First-principles data

crystal, space group, case, functional, remark, theoretical band gap [eV], experimental value
Mg2GeSiO6, R3, -, HSE06@PBE, -, 6.5, -
GeV₇C₇Sn, P3m1, -, DFT (PBE), -, 0.0, -
SnSSe, P3m1, -, DFT (r2SCAN), -, 0.8, "SnSSe (alloy, P-3m1): band gap = 1.59 eV (nanostructure, diffuse reflectance)"
SnLa₂N₂S₂, P6̄m2, 3 GPa, DFT (r2SCAN), -, 0.0, -
RbCsO, F4̄3m, -1.5% isotropic strain within the (001) plane, DFT (r2SCAN), -, 2.0, -
TaW3CN3, P3m1, -, DFT (PBE), -, 0.0, -
Sc2AsPO8, I-4m2, +3% uniaxial strain along [100], hybrid DFT (HSE06), -, 5.7, -
In2GaAl2Sb5, Cm, -, HSE06@PBE, -, 0.7, -
In₂ScYN₄, Cm, -, DFT (PBEsol), -, 1.2, -
Ge2Sb2Se5, Cm, +0.8% biaxial strain in the (010) plane, HSEsol, -, 0.2, -
TiHfC₂, Pmmn, -, SCAN, -, 0.0, -
CH, P3̄m1, -, GW (G₀W₀@PBE), -, 5.7, -
Sn4Si4C5Ge3, P3m1, +1.2% biaxial strain in the (0001) plane, r2SCAN+rVV10, -, 0.0, -
Zn₆K₂O₇, P4₂/mnm, -2.4% isotropic strain within the (001) plane, mBJ, -, 2.8, -
WSSe, P-6m2, -, DFT (LDA), -, 0.8, "WSSe (P3m1): optical gap = 1.84 eV (film, 1 layer, photoluminescence band centre)"
Ge₄Se₃Te, Pm, -, GW (G₀W₀@PBE), -, 0.9, -
PbBaN₂C₂S₂Cl₂, Pm, -, revTPSS, -, 3.0, -
Cu₃MgO₄, P4̄3m, 16 GPa, DFT (LDA), -, 0.0, -
4H-SnSe₂, -, -, DFT (PBEsol), doubtful: the gap is so narrow that the bands may be crossed or inverted, 0.1, "SnSe2 (phase not stated): band gap = 1.0 eV (indirect, bulk)"
Mo₄SSe₇, P3m1, -2.4% isotropic strain within the (0001) plane, DFT (r2SCAN), -, 0.8, -
stage-1 RbC₈, -, 8 GPa, LAK, -, 0.0, "RbC8 (Fddd) at ambient pressure: band gap = 0 eV (a metal, no gap)"
rock-salt PbSe, Fm3̄m, "ε_[110] = +0.8%, uniaxial", mBJ, -, 0.8, "unstrained PbSe (halite, Fm-3m): band gap = 0.26 eV (298 K)"
Zr₃HfO₈, I4̄2m, +1.6% isotropic strain within the (110) plane, DFT (PBEsol), -, 4.0, -
B1 NaCl, -, -, DFT (PBEsol), -, 5.0, band gap = 8.5 eV (NaCl type)
Ti, Im-3m, at 2 GPa, AM05, -, 0.0, "Ti (β (bcc), Im-3m) at ambient pressure: band gap = 0 eV (metallic, no gap)"
AlIn₆BN₂P₆, Imm2, "uniaxial ε_[010] = +2.25%, ε⊥ = 0", DFT (r2SCAN), -, 0.0, -
Ti₃Lu₄O₁₂, R3̄, -, WC, -, 2.7, -
cubic perovskite KMgF3, Pm-3m, -, HSE06@PBE, -, 9.2, -
ZrHf₃O₈, P4̄m2, -0.8% isotropic strain within the (100) plane, PBE0@PBE, -, 7.0, -
MoSeTe, -, "ultrathin sheet, in-plane strain: +0.5%, biaxial", hybrid DFT (HSE06), -, 1.8, -
AlGaInN₃, Cc, -, HSE06@PBE, -, 2.9, -
Tl₅Sb₄Bi, Cm, cell parameters taken from In₅Sb₄Bi, hybrid DFT (HSE06), -, 0.0, -